Sn3Se5S, sheet
functional: HSE06
computed smallest valence-to-conduction band gap at the same k-point: 1.908 eV

PdReSe4 in P3m1, at 0.5 GPa
functional: PBE
magnetic moment per atom: 0.16 μB/atom

Ga3AlO6 in R3, -1.5% biaxial strain in the (0001) plane
functional: PBE
hole effective mass (harmonic mean over directions): 1.394 mₑ
ΔE vs. the undeformed cell: 6.760 meV per atom
average in-plane stress (tensile positive): -7.207 GPa

8H-ZnS, +0.75% uniaxial strain parallel to [0001]
functional: Stillinger-Weber (force field)
average volume per atom: 19.8 Å^3/atom
experimental value: unstrained ZnS (8-layer polytype, P63mc): volume = 19.71 Å³/atom (diffraction)

Pt₃Hg in Pm3̄m, +1.6% equibiaxial strain in (111), other strain components zero
functional: PET-OMAD-S (machine-learned potential)
ΔE vs. the undeformed cell: 11.05 meV per atom
average in-plane stress (tensile positive): 6.620 GPa

Ag₃CuBr₄ in R3̄m
functional: LDA
formation energy per atom: -0.45 eV per atom

ordered HfS₀.₅Se₁.₅ in P3m1, -1.5% equibiaxial strain in (0001), other strain components zero
functional: LDA (VWN)
computed E_g: 0.00 eV
experimental value: unstrained HfS0.5Se1.5 (alloy, P-3m1): band gap = 1.35 eV (300 K, optical absorption edge)

ordered In₀.₅Sc₀.₅N in R3m
functional: PBE
second-order elastic constant C13: 81.22 GPa
second-order elastic constant C33: 221.9 GPa
second-order elastic constant C44: 40.26 GPa
Poisson's ratio (Hill): 0.337
polycrystalline longitudinal sound velocity: 6.193 km/s
polycrystalline shear wave velocity: 3.071 km/s

ilmenite-type MnNiO₃, +1.6% (0001) biaxial strain
functional: PBE
magnetic moment per atom: 0.20 μB/atom
experimental value: unstrained MnNiO3 (ilmenite, R-3): saturation moment per atom = 0.14 μB (approximate, per formula unit)

W2S3Se in P3m1, +1% biaxial strain in the (0001) plane, other dimensions held
functional: PBE+D3(BJ)
average nearest-neighbor distance: 2.436 angstrom
min. S–1NN distance: 2.413 angstrom
maximum first-shell bond length around sulfur: 2.421 angstrom

MgZn2O3 in R3, at 10 GPa
functional: PBEsol
computed E_g: 1.57 eV
experimental value: MgZn2O3 (alloy, P63mc): band gap = 3.99 eV (film, optical transmission)

VSSe in P3̄m1
functional: PBE
remark: doubtful: it includes the strain energy of another functional's geometry
formation energy per atom: -0.83 eV per atom

SnCdS₂ in P4mm, at 0.5 GPa
functional: rev-vdW-DF2
relative change in volume ΔV/V_0: -2.166 %

Y₃Sc₂Al₂N₇ in R3m, -0.5% (0001) biaxial strain
functional: PET-OMat-S (machine-learned potential)
ΔE vs. the undeformed cell: 0.797 meV per atom
average in-plane stress (tensile positive): -2.135 GPa

gamma-Ba₄Ta₂O₉ in P6₃/m, +2.4% equibiaxial strain in (0001), other strain components zero
functional: PBEsol
ΔE vs. the undeformed cell: 12.69 meV per atom
average in-plane stress (tensile positive): 4.671 GPa

ScAlS₂Se in P2/m
functional: PET-OMat-S (machine-learned potential)
average volume per atom: 22.4 Å^3/atom

PbMnCl₆ in Pmma
functional: LDA
magnetic moment per atom: 0.48 μB/atom

Ti5S8 in C2/m, +2.4% biaxial strain in the (001) plane, other dimensions held
functional: r2SCAN
computed E_g: 0.00 eV

Rb₃CrBr₆ in I4/mmm
functional: PBE
remark: doubtful: it includes the strain energy of another functional's geometry
formation energy per atom: -1.40 eV per atom

In₂AlAsSb₂ in P3m1
functional: PET-OMat-S (machine-learned potential)
remark: without LO-TO splitting
maximum zone-center phonon frequency (no LO-TO splitting): 300 cm⁻¹

WP in Fm3̄m, at 2.5 GPa
functional: r2SCAN
remark: doubtful: it includes the strain energy of another functional's geometry
enthalpy relative to the WC-type phase: 857.5 meV per atom

WSiC₂ in R3m
functional: PBEsol
lowest ω_opt(Γ) (< 0 if imaginary): 132.6 cm⁻¹

cubic Laves phase TaCo₂, +1.2% uniaxial strain parallel to [001]
functional: EAM (force field)
average volume per atom: 13.1 Å^3/atom
experimental value: unstrained TaCo2 (Fd-3m): volume = 12.59 Å³/atom (diffraction)

D023-ZrGa₃
functional: PET-MAD-S 1.6 (machine-learned potential)
formation energy per atom: -0.52 eV per atom

CoAg in Pm3̄m
functional: PBEsol
formation energy per atom: 0.55 eV per atom

NbTaCo6 in P4/mmm
functional: SevenNet-l3i5 (machine-learned potential)
remark: without LO-TO splitting
maximum zone-center phonon frequency (no LO-TO splitting): 269 cm⁻¹

Ga₂AlPAs₂ in Cm
functional: r2SCAN
remark: doubtful
average electron effective mass: 0.37 mₑ

ordered Ge₀.₂₅Si₀.₇₅O₂ in C2, -1.2% (001) biaxial strain
functional: r2SCAN
computed smallest valence-to-conduction band gap at the same k-point: 5.579 eV

NbVN2 in Pmm2, +0.8% biaxial strain in the (001) plane
functional: r2SCAN
N(E) within ~0.2 eV of E_F: 0.102 states/eV per atom
ΔE vs. the undeformed cell: 2.924 meV per atom
average in-plane stress (tensile positive): 5.938 GPa

BiNiO₃ in R3c
functional: PBE
formation energy per atom: -0.96 eV per atom

Cu₄InBi in P6̄m2, at 8 GPa
functional: PBE
average volume per atom: 15.9 Å^3/atom

Hf₂TiSe₆, 2D form, uniaxial strain of -1% in the sheet plane, transverse to the shortest primitive vector
functional: LDA
remark: doubtful
N(E) within ~0.2 eV of E_F: 0.154 states/eV per atom